DFT results

AuSn2 (Fm-3m) by PBE+D3 -> volume 25.2 A^3/atom [experiment: AuSn2 (Pbca): volume 23.88 Å³/atom (diffraction)]
Cu2GaAlO4 (P-3m1) by r2SCAN (remark: without LO-TO splitting) -> ω_max(Γ) 794 cm-1
MgZn2O3 (P3m1) by PET-MAD-S 1.6 (machine-learned potential) (remark: without LO-TO splitting) -> ω_max(Γ) 602 cm-1
GeSiO4 (Cmmm) by MACE-MPA-0 (machine-learned potential) -> G_VRH 166.9 GPa, aggregate Young's modulus Y (VRH) 408.4 GPa, Poisson's ratio (Hill) 0.223, longitudinal sound velocity v_l (polycrystalline) 9.548 km/s, S-wave velocity of the polycrystalline material 5.700 km/s, elastic Debye temperature θ_D 907.3 K
W2MoGe3Si3 (Cm), -0.75% uniaxial strain along [001] by PBE -> volume 14.5 A^3/atom
rhombohedral ScCuO2, -1.2% uniaxial strain along [0001] by PBEsol -> mean transverse strain ε_trans 0.463 %
Al4ZrC4 (P-3m1), +2% uniaxial strain along [1-100], other dimensions held by r2SCAN -> average DOS within approximately ±0.4 eV of the Fermi level 0.104 states/eV per atom, E_strained − E_unstrained 5.210 meV/atom, tension-positive uniaxial stress 7.044 GPa
TaAl (Pm-3m) by PBE -> average DOS within approximately ±0.2 eV of the Fermi level 0.952 states/eV per atom, average v_F 4.432 10⁵ m/s, energy per atom referenced to the CuPt-type structure 156.6 meV/atom
Y6ScInN8 (C2/m), +2.4% uniaxial strain along [001] by PBEsol0 -> calculated E_g (direct) 2.251 eV
Ge3Si (P63mc), -1.6% biaxial strain in the (0001) plane by MACE-MPA-0 (machine-learned potential) -> lowest zone-center optical phonon frequency (negative if imaginary) 57.67 cm-1
Co3PdFe2 (P3m1) by PBE -> volume 12.1 A^3/atom
AlGaAs2 (F-43m) by MACE-MPA-0 (machine-learned potential) -> heat of formation -0.42 eV atom⁻¹
Zr3Ti4N7 (R3m), +3% uniaxial strain along [0001], other dimensions held by PBE -> mean nearest-neighbour (NN) spacing 2.209 angstrom, shortest Zr–neighbor distance in the first coordination shell 2.286 angstrom, longest Zr bond length in the first coordination shell 2.293 angstrom
Sn3In (Pm-3m) by MACE-MPA-0 (machine-learned potential) (remark: without LO-TO splitting) -> ω_max(Γ) 97 cm-1
B2 TiPt (Pm-3m) by PBEsol -> average DOS within approximately ±0.2 eV of the Fermi level 1.385 states/eV per atom, average v_F 4.000 10⁵ m/s
AuInSn (Amm2), +1% uniaxial strain along [001] by LDA -> calculated E_g 0.00 eV